Computed values

* HfTiO4 [P-4m2]: revPBE (remark: doubtful: it includes the strain energy of another functional's geometry) formation energy from the elements -2.97 eV/atom [experimental value: HfTiO4 (orthorhombic alpha-PbO2 type, disordered, Pbcn): formation enthalpy -2034 kJ/mol (powder, 298 K, oxide-melt solution calorimetry with tabulated oxide enthalpies)]
* NiGe (nickel germanide) [F-43m]: DFT (LDA) formation energy from the elements 0.38 eV/atom
* Ba2PbP2 [P-4m2]: DFT-PBE formation energy from the elements -0.62 eV/atom
* TiWCN [Cm]: DFT-PBEsol formation energy from the elements -0.79 eV/atom